Sc2SeS2 in Immm by r2SCAN+rVV10 => a-axis lattice thermal conductivity at 300 K (r2SCAN, phonon BTE) 13.60 W/(m·K), b-axis lattice thermal conductivity at 300 K from the Boltzmann transport equation with r2SCAN 10.42 W/(m·K), c-axis κ_lat at 300 K from first-principles Boltzmann transport (r²SCAN) 7.55 W/(m·K), phonon MFP at 50% of cumulative κL at 300 K from the Boltzmann transport equation with r2SCAN 35.5 nm, mean κ_lat at 300 K with no phonon–isotope scattering (r2SCAN phonon BTE) 10.66 W/(m·K), four-phonon contribution to the total scattering rate of heat-carrying phonons at 300 K (BTE, r2SCAN) 13.9 %
CsCr2Se4 in P2/m by DFT (r2SCAN) => modulus of rigidity 16 GPa, tensile modulus 41 GPa
Ba2SmInSe5 in Cmc21 by r2SCAN+rVV10 => density 5.73 g cm⁻³, formation energy ΔEcp relative to the most competing phases -11 meV/atom
UTiNb2O10 in Fddd, temperature: 300, mass of: U, mass: 93.0 by Boltzmann equation in the hybrid HSE06, with U's mass set to 93 => average lattice thermal conductivity at 300 K from the Boltzmann transport equation (HSE06, mass of one element changed) 3.70 W/(m·K), lattice thermal conductivity along the most conductive direction at 300 K from the Boltzmann transport equation (HSE06, atomic mass of one element changed) 4.14 W/(m·K), smallest principal value of the HSE06 BTE lattice thermal conductivity tensor at 300 K with the mass of one element artificially altered 3.06 W/(m·K), HSE06 BTE anisotropy factor of κ_lat (max/min over directions) at T = 300 K with the mass of one atomic species changed 1.35, average isotopically pure lattice thermal conductivity at 300 K (BTE, HSE06, atomic mass of one element changed) 3.70 W/(m·K), mean relative phonon linewidth at 300 K (BTE, HSE06, one element's mass changed) 3.06 %
Hf3TaN2 in Cmcm by DFT (r2SCAN) => formation energy per atom -1.2 eV per atom
DyRu2B in Pnma by DFT (r2SCAN) => modulus of rigidity 88 GPa, tensile modulus 226 GPa
BaSrNBr in R-3m by hybrid DFT (HSE06) => magnetic moment per atom 0.0 Bohr magnetons per atom
CaCrO3 in Pnma by r2SCAN+U, Reuss's bound at 300 K => bulk modulus at 300 K (Reuss average, r2SCAN+U) 185.7 GPa [measured: bulk modulus = 189 GPa (perovskite, 298 K, high-pressure x-ray diffraction)]
hcp Co in P63/mmc, (0001) surface by DFT (r2SCAN) => work function 5.0 eV [measured: work function = 5.1 eV (hcp, (0001) face, 300 K, photoemission)]
MgHgCd2Se4 in I-42m by DFT (r2SCAN) => λ (r2SCAN, 0.1 holes/atom) 0.29, ω_log (r2SCAN, 0.1 holes/atom) 6.6 meV, superconducting critical temperature Tc at a hole doping of 0.1 per atom (anisotropic theory, r2SCAN) 0.0 K, SC transition temperature (r2SCAN, hole-doped, 0.1 h⁺/atom) 0.0 K
GaAsO4 in C2221 by DFT (r2SCAN) => modulus of rigidity 21 GPa, tensile modulus 46 GPa
LiNiO2 in C2/m by DFT (r2SCAN) (remark: the magnetic order is undecided) => maximum on-site magnetic moment 0.84 Bohr magnetons, spontaneous magnetization 0.35 T, magnitude of the spin polarisation of the Fermi-level density of states 100 %, magnetic energy difference ΔE = E_other − EFM (lowest-energy other order) 1 meV per magnetic atom